DFT results

CaMg3N6Nb2 (No. 1) was studied in TPSS, where its volume equals 13.2 Å³/atom.

Within r2SCAN+rVV10, SiTi2 (No. 194) is found to have a volume of 14.9 Å³/atom.

Within PET-OMat-S (machine-learned potential), CrPd5Au6 (Immm) (remark: not the ground state) is found to have a volume of 16.5 Å³/atom.

Experimentally, GdPdCd (P-62m) has a volume of 21.67 Å³/atom (diffraction). Within HSE06, GdPdCd (P-62m) is found to have a volume of 22.3 Å³/atom.

Within r2SCAN, Cu5Pd4 (No. 71) is found to have a volume of 13.1 Å³/atom.

NbS4Ta (No. 109) was studied in HSE06, where its volume equals 20.1 Å³/atom.

AsBi6Sb2Sn3 (No. 12) was studied in r2SCAN, where its volume equals 30.9 Å³/atom.

AsCaCu (No. 109) was studied in PBEsol, where its volume equals 19.6 Å³/atom.

Within PET-MAD-S 1.6+D3(BJ) (machine-learned potential), HgMg6S2Te8Zn3 (No. 8) is found to have a volume of 29.6 Å³/atom.

In experiments on Mg2Si (Fm-3m), the volume is 21.34 Å³/atom (diffraction). Within PET-OMat-S (machine-learned potential), Mg2Si (No. 225) is found to have a volume of 21.5 Å³/atom.

Within MACE-MPA-0 (machine-learned potential), MgYRh4Sb2 (R-3m) is found to have a volume of 17.6 Å³/atom.

Within LDA, HgMgS2 (No. 8) is found to have a volume of 23.4 Å³/atom.